DFT results

When Mg3ZrTi2N6 (space group C2/m) is calculated with optB88-vdW, the volume is 10.6 Å³ per atom.

When RbKNaP (space group F-43m) is calculated with PBE0, the volume is 28.5 Å³ per atom.

We ran PET-OMAD-S (machine-learned potential) on CdAs2 (space group I4122) (at 1.5 GPa) and found that its volume is 23.9 Å³ per atom.

When AgCdBi (space group C2/m) is calculated with DFT (r2SCAN), the volume is 25.4 Å³ per atom.

We ran SCAN+rVV10 on TaNiSi4 (space group R-3m) and found that its volume is 14.5 Å³ per atom.

When CsRbS (space group P42/mmc) is calculated with hybrid DFT (HSE06), the volume is 42.6 Å³ per atom.

We ran DFT (r2SCAN) on RbICl2 (space group P63/mmc) and found that its volume is 47.1 Å³ per atom.

We ran GFN1-xTB (tight binding) on Ge3Si5 (space group P-4m2) (+3.6% biaxial strain in the (110) plane) and found that its volume is 23.6 Å³ per atom.

When CoSn-type NiIn is calculated with PET-OMat-S (machine-learned potential), the volume is 17.5 Å³ per atom.

When InAl6Sb3As4 (space group C2/m) (at 4 GPa) is calculated with hybrid DFT (HSE06), the volume is 20.0 Å³ per atom.

When Hg3ZnSeTe3 (space group Pmm2) is calculated with optB88-vdW, the volume is 34.0 Å³ per atom.

We ran DFT (r2SCAN) on SrBeSbH (space group P3m1) (-3% uniaxial strain along [0001]) and found that its volume is 18.8 Å³ per atom.

When Sr3CdIn2 (space group P4/mmm) is calculated with PET-OMat-S (machine-learned potential), the volume is 33.9 Å³ per atom.

We ran DFT (PBEsol) on AlPt (space group P4/mmm) and found that its volume is 14.3 Å³ per atom.

When SiO2 (space group P1) is calculated with DFT (r2SCAN), the volume is 17.1 Å³ per atom. Measurements on it find a volume of 14.74 Å³/atom (diffraction).

When Ge2SnTe2S2 (space group Cm) is calculated with MS1, the volume is 26.1 Å³ per atom.

We ran rev-vdW-DF2 on Sr3Bi2Se6 (space group R-3m) and found that its volume is 30.4 Å³ per atom.

We ran DFT (PBEsol) on L10 FePt (space group P4/mmm) (+3% uniaxial strain along [100]) and found that its volume is 13.6 Å³ per atom. When unstrained FePt (P4/mmm) is measured, the volume is 13.70 Å³/atom (diffraction).

We ran optB88-vdW on Ni3ZnC (space group Pm-3m) (-0.8% biaxial strain in the (001) plane) and found that its volume is 10.6 Å³ per atom.

We ran SevenNet-0 (machine-learned potential) on Hf2SiN4 (space group P-3m1) and found that its volume is 13.3 Å³ per atom.

When AgAlS2 (space group P3m1) is calculated with PET-MAD-S 1.6 (machine-learned potential), the volume is 18.4 Å³ per atom. When it is measured, the volume is 18.14 Å³/atom (diffraction).

When MgSe (space group R3m) (+1.6% uniaxial strain along [1-100]) is calculated with DFT (r2SCAN), the volume is 26.3 Å³ per atom.

We ran DFT (PBEsol) on Al3BP4 (space group Amm2) and found that its volume is 18.1 Å³ per atom.

We ran DFT (PBEsol) on RaSe2 (space group C2/c) and found that its volume is 34.3 Å³ per atom.